DFT results

With linear response in r2SCAN, we obtain for Be3Ti5 (P4/mmm, tetragonal) an electron-phonon mass enhancement parameter λ at the r2SCAN level, after any spin-orbit coupling correction of 0.45.

With r2SCAN+rVV10, for the best-conducting or the mean polarisation, we obtain for Ba2Sn2Bi (Cmmm) (remark: above a zero of ε1 at 0.74 eV that is too damped to count) an energy of the lowest-lying plasmon mode for the most conducting or the mean polarization of 10.31 eV.

Calculations on Pt6TaHf (P6_3/mmc, hexagonal) with r²SCAN yield a resistivity–mean free path product of 29.0 10⁻¹⁶ Ω m², a minimum ρλ over the transport axes of 23.5 10⁻¹⁶ Ω m², a resistivity–mean free path product along the least favorable axis of 54.1 10⁻¹⁶ Ω m² and a transport spin polarization (negative if minority spins dominate) of 0.00 %.

Calculations on V3CaO5 (Cmcm, orthorhombic) with HSE yield a calculated E_gap of 0.75 eV.

With r2SCAN0, we obtain for dysprosium stannate (Fd-3m, cubic) a formation energy from the elements of -2.88 eV atom⁻¹. In experiments on it, the formation enthalpy is -3072 kJ/mol (drop solution calorimetry with the oxides' enthalpies).

With DD-r2SCANH with spin-orbit coupling, we obtain for (C4H4N2)(C2I2) (P-1, triclinic) a calculated E_gap of 4.39 eV.

With r²SCAN, we obtain for a (210)-oriented TbK2Cl5 surface (Pnma, orthorhombic) a surface energy σ of 0.22 J m⁻².

Calculations on chalcopyrite SnMgAs2 with r2SCAN+rVV10 yield a r2SCAN-BTE phonon thermal conductivity at room temperature, maximised over all directions of 13.49 W/m·K.

Calculations on GaPdSc (Pnma, orthorhombic) with r²SCAN yield a r2SCAN resistivity of a square wire of width 8 nm at room temperature, including any spin-orbit correction of 44.7 μΩ cm, a r2SCAN Drude scattering time τ of electrons at room temperature, including any SOC correction of 5.6 fs, a Ziman resistivity ρ_e-ph at T = 77 K (r²SCAN plus SOC correction, if any) of 8.57 μΩ cm, a bare plasma frequency from the r2SCAN functional, after any correction for spin-orbit effects of 4.65 eV, a r2SCAN phonon-limited temperature coefficient of resistivity α at room temperature with any correction for spin-orbit coupling of 0.345 % per K and a resistivity anisotropy ρ_max/ρ_min (r2SCAN, with any spin-orbit correction) of 1.35.

With r2SCAN0, we obtain for TaSrF7 (P2_1/m, monoclinic) a magnetic moment of 0.00 μB per atom.

With TASK, we obtain for AlInN2 (I-42d, tetragonal) a calculated difference between the minimum direct gap and the fundamental gap with the TASK functional of 0.00 eV.

Calculations on Bi4GeTe7 (P-3m1, trigonal) with r2SCAN+rVV10 yield a minimum optical vibrational frequency of 12 cm-1 and an ω_max(Γ) with LO–TO splitting of 153 cm-1.